L11 CoPt, uniaxial strain ε = -1.5% along [0001]
functional: GGA-PBEsol
net magnetization: 1.05 μB per atom
lab value: unstrained CoPt (L1_0, P4/mmm): saturation moment per atom = 0.95 μB (sample only partially ordered, neutron diffraction)

γ-elemental iron
functional: revPBE
remark: not the ground state
net magnetization: 1.33 μB per atom
lab value: Fe (fcc, Fm-3m): saturation moment per atom = 2.5 μB (film, metastable fcc, epitaxial, high-spin, lattice constant 3.65 A)

MgMn3Te4 [P-4m2]
functional: DFT-LDA
net magnetization: 0.00 μB per atom

CrVS4 [P-6m2], -1.5% biaxial strain in the (0001) plane
functional: LDA (VWN)
net magnetization: 0.00 μB per atom

Mn5Ge3 [P63/mcm], using the Mn5Si3 cell parameters
functional: WC
net magnetization: 1.54 μB per atom
lab value: Mn5Ge3 (P63/mcm): net moment = 1.62 μB/atom (on a bulk sample)

hexagonal MnNiGe [P63/mmc]
functional: GGA-PBEsol
net magnetization: 0.97 μB per atom

RuCo2Ni [P3m1]
functional: r2SCAN meta-GGA
net magnetization: 1.02 μB per atom

VNCl [Cmmm], pressurized to 4 GPa
functional: HSE06 hybrid DFT
net magnetization: 0.19 μB per atom

Cr3GaN [Pm-3m], using the Co3GaN cell parameters
functional: GGA-PBEsol
net magnetization: 0.00 μB per atom

Ni4SiGeO8 [F-43m], -4.5% biaxial strain in the (001) plane
functional: GGA-PBE
net magnetization: 0.57 μB per atom

KCrP2S7 [C2]
functional: DFT-LDA
net magnetization: 0.27 μB per atom

β-H2NiO2, pressurized to 2 GPa
functional: r²SCAN+rVV10
net magnetization: 0.40 μB per atom

MnFeAs [P-62m]
functional: r2SCAN meta-GGA
net magnetization: 1.60 μB per atom

Sr2BiVO6 [P4/mmm]
functional: r²SCAN+rVV10
remark: not the ground state
net magnetization: 0.10 μB per atom

gamma′-trinickel aluminide [Pm-3m], uniaxial strain ε = +2.4% along [001]
functional: GGA-PBE
net magnetization: 0.18 μB per atom
lab value: unstrained Ni3Al (L12, Pm-3m): saturation moment per atom = 0.0575 μB

Gd4Mn2P5 [P-3m1]
functional: PBE+U
net magnetization: 3.02 μB per atom

Li2NiMn3O8 [R-3m], +0.5% biaxial strain in the (0001) plane
functional: GGA-PBE
remark: not the ground state
net magnetization: 0.79 μB per atom
lab value: unstrained LiNi0.5Mn1.5O4 (alloy, spinel): saturation moment per atom = 0.469 μB (4.2 K)

L10 FeNi [P4/mmm], -1% (001) biaxial strain
functional: PW91
net magnetization: 1.56 μB per atom
lab value: unstrained Fe0.5Ni0.5 (alloy, Fm-3m): saturation moment per atom = 1.56 μB (single crystal, 300 K, disordered, volume magnetization)

TiMnO4 [Cmmm]
functional: revPBE
net magnetization: 0.50 μB per atom

La2NiSnO6 [Fm-3m], pressurized to 10 GPa
functional: GGA-PBE
net magnetization: 0.20 μB per atom

Sr2HfMnO6 [P4/mmm], uniaxial strain ε = -1% along [001]
functional: GGA-PBE
remark: not the ground state
net magnetization: 0.30 μB per atom

Ba2RuTaO6 [P4/mmm]
functional: MS2
net magnetization: 0.11 μB per atom

hexagonal gadolinium sesquioxide
functional: r2SCAN meta-GGA
net magnetization: 2.80 μB per atom

NaLi2Cr6O12 [P-3]
functional: r2SCAN meta-GGA
net magnetization: 0.71 μB per atom